[DFT (r2SCAN)] Ca3Ir4Sn4 (No. 217): V/N = 23 Å3/atom
[hybrid DFT (HSE06)] LiBaPb2MgF9 (No. 8): V/N = 14 Å3/atom
[DFT (r2SCAN)] Cs2ThTeO6 (No. 164): V/N = 24 Å3/atom
[DFT (r2SCAN)] PtGaAl (No. 166): V/N = 17 Å3/atom
[HSEsol] mohite (Cu2SnS3): V/N = 20 Å3/atom [lab value: volume = 20.11 Å³/atom (diffraction)]
[r2SCAN+rVV10] ScBe3P3 (P63/mmc): V/N = 15 Å3/atom
[DFT (r2SCAN)] Rb2GaTa3O10 (No. 8): V/N = 15 Å3/atom
[r2SCAN+U] Mn3OF5 (No. 12): V/N = 13 Å3/atom
[DFT (r2SCAN)] YPdH3 (P-6m2): V/N = 12 Å3/atom
[DFT (r2SCAN)] AlVO4 (No. 13), spin-unpolarized: V/N = 9 Å3/atom
[DFT (r2SCAN)] UO3 (No. 10): V/N = 19 Å3/atom [lab value: UO3 (Pm-3m): volume = 17.82 Å³/atom (diffraction)]
[DFT (r2SCAN)] Na10Mn13P12 (No. 115): V/N = 19 Å3/atom
[DFT-PBE] La2AlRhS6 (No. 14): V/N = 21 Å3/atom
[r2SCAN+rVV10] KLaVO4 (No. 129): V/N = 14 Å3/atom
[r2SCAN+U] Ba2SrCr2O8 (P1): V/N = 15 Å3/atom
[DFT-PBE] Gd3Ni2 (No. 62): V/N = 25 Å3/atom [lab value: Gd3Ni2 (C2/m): volume = 23.18 Å³/atom (293 K, diffraction)]
[r2SCAN+rVV10] Y2Bi2Te5Se (No. 166): V/N = 34 Å3/atom
[r2SCAN+rVV10] BaSrBi3 (No. 52): V/N = 37 Å3/atom
[r2SCAN+rVV10] BiMoI4Br2 (No. 5): V/N = 50 Å3/atom
[DFT-PBE] LiIn5S4 (No. 216): V/N = 38 Å3/atom
[DFT (r2SCAN)] RbFeMo2O8 (P-3): V/N = 17 Å3/atom
[r2SCAN+rVV10] CaCu3O4 (No. 65): V/N = 12 Å3/atom
[DFT (r2SCAN)] LuSiF7 (No. 4): V/N = 12 Å3/atom
[DFT (r2SCAN)] MoBe (No. 221): V/N = 12 Å3/atom